crystal	space group	case	functional	remark	highest zone-center phonon [cm⁻¹]	observed
Al2O3	R-3	+2% [0001] uniaxial strain, lateral dimensions fixed	PBEsol	without LO-TO splitting	710	unstrained Al2O3 (corundum, R-3c): highest zone-centre phonon = 751 cm⁻¹ (ceramic, Raman backscattering)